Calculated properties

YTa<sub>3</sub>O<sub>9</sub> [Pnma] by r²SCAN (remark: without LO-TO splitting) => highest optical phonon frequency at Γ 910 1/cm
Ag<sub>5</sub>Cu<sub>3</sub> [P2/m] by EAM (force field) => K<sub>0</sub> 115 GPa
Gd<sub>3</sub>Ag<sub>3</sub>Si<sub>2</sub>Ge [P-62m] by r²SCAN => transverse elastic wave velocity in the polycrystal 2.541 km/s, θ<sub>D</sub>^el 305.9 K
Cs<sub>2</sub>TiBr<sub>4</sub>I<sub>2</sub> [Immm] by M08-HX => calculated band gap E<sub>g</sub> 5.08 eV; vs lab value: Cs2TiBr4I2 (alloy, Fm-3m): optical gap 1.13 eV (indirect optical onset)
orthorhombic perovskite CaZrO<sub>3</sub>, (010) in-plane biaxial strain of +2.4%, no out-of-plane cell relaxation by HSE => mean distance to the closest neighbouring atom 2.169 Å, shortest Zr–neighbor distance in the first coordination shell 2.100 Å, longest Zr bond length in the first coordination shell 2.137 Å
Sn<sub>6</sub>Ge<sub>5</sub>Si [P3m1] by r²SCAN => formation enthalpy 0.13 eV per atom
TiCoBi [F-43m] by GGA-PBEsol => lowest optical phonon frequency at Γ (imaginary shown as negative) 206.9 1/cm, mean electronic dielectric constant ε<sub>∞</sub> 22.16, n<sub>avg</sub> (long-wavelength limit, mean over directions) 4.708, Δn (n<sub>e</sub> − n<sub>o</sub>) 0.000
wurtzite InSb, ε = +2.4% along [0001], all other strain components zero by DFT-LDA => total energy per atom referenced to zero strain 4.523 meV atom⁻¹, stress along the uniaxial loading direction (positive for tension) 2.152 GPa
HfPo [P6<sub>3</sub>/mmc] by WC => density of states N(E) averaged over approximately E<sub>F</sub> ± 0.2 eV 0.366 states/eV per atom
CrAl<sub>2</sub>S<sub>4</sub> [P-1] by r²SCAN => magnetic moment per atom 0.00 μ_B/atom
rock-salt YSe [Fm-3m], -1.6% uniaxial strain along [001] by SOGGA => average volume per atom 22.5 Å3/atom; vs lab value: unstrained YSe (Fm-3m): volume 23.76 Å³/atom (diffraction)
MoRu12 [Im-3], +0.75% biaxial strain in the (001) plane by GGA-PBEsol => average volume per atom 14.1 Å3/atom
CsTlIn<sub>2</sub>ICl<sub>3</sub> [Pm] by TASK => calculated band gap E<sub>g</sub> 3.91 eV
Ba<sub>2</sub>MgS<sub>2</sub>Br<sub>2</sub> [I4/mmm], ε<sub>biax</sub> = +3.6% in the (001) plane by SevenNet-0 (machine-learned potential) => total energy per atom referenced to zero strain 16.20 meV atom⁻¹, mean in-plane stress (negative in compression) 2.217 GPa
Li<sub>3</sub>PSe<sub>4</sub> [Pmn2<sub>1</sub>], ε<sub>biax</sub> = -2.4% in the (010) plane by HSE => unit-cell parameter a 7.990 Å, cell parameter along the b axis 7.095 Å, c 6.388 Å, density 3.372 g/cm³, mean distance to the closest neighbouring atom 2.309 Å, shortest P–neighbor distance in the first coordination shell 2.201 Å
gamma-SeO2 [Pmc21] by MACE-MPA-0+D3(BJ) (machine-learned potential) => average volume per atom 14.4 Å3/atom; vs lab value: SeO2 (P42/mbc): volume 14.65 Å³/atom (173 K, diffraction)